| Crystal | Space group | System | observed | Functional | Atomic volume [Å^3/atom] |
|---|---|---|---|---|---|
| chalcopyrite ZnGeAs2 | I-42d | pressure: 0.5 GPa | ZnGeAs2 (I-42d) at ambient pressure: volume = 22.40 Å³/atom (diffraction) | MACE-MPA-0+D3(BJ) (machine-learned potential) | 22.4 |
| C2H9N4O4As | Cc | - | - | SevenNet-0+D3(BJ) (machine-learned potential) | 9.4 |
| Ti6O | P-31m | uniaxial strain ε = -1% along [0001] | unstrained Ti6O (P-31m): volume = 15.43 Å³/atom (diffraction) | r²SCAN | 15.1 |
| Zr2ZnAl | Pmmm | - | - | MACE-MPA-0 (machine-learned potential) | 18.9 |
| LuScCu2O2Se2 | P4mm | - | - | r²SCAN | 15.3 |
| Mn2SnGe | I4mm | +1% biaxial strain in the (001) plane | - | MACE-MPA-0 (machine-learned potential) | 16.8 |
| Al5P3As2 | C2 | - | - | r²SCAN | 21.4 |
| CuH | P63mc | -1.2% biaxial strain in the (0001) plane | unstrained CuH (P63mc): volume = 8.36 Å³/atom (diffraction) | SevenNet-l3i5+D3(BJ) (machine-learned potential) | 7.6 |
| Cd3Hg2S5 | Imm2 | - | - | r²SCAN | 25.7 |
| α-NO2 | - | - | volume = 12.94 Å³/atom (100 K, diffraction) | HSE06+D3(BJ) | 13.1 |
| Co2Pt | P-3m1 | -1% isotropic strain within the (0001) plane | - | r²SCAN-L | 12.6 |
| epsilon-Ag3Sn | - | -1% isotropic strain within the (100) plane | unstrained Ag3Sn (Pmmn): volume = 18.49 Å³/atom (diffraction) | r²SCAN | 18.7 |
| YMgAl4 | F-43m | - | - | HSE | 19.5 |
| USiS | P4/nmm | +1.6% isotropic strain within the (001) plane | unstrained USiS (P4/nmm): volume = 19.59 Å³/atom (diffraction) | TM | 18.7 |
| In2CdTe2 | P2_1/m | - | - | GGA-PBEsol | 29.6 |
| Ir2Co3PtAl2 | Pmmm | - | - | GGA-PBEsol | 12.7 |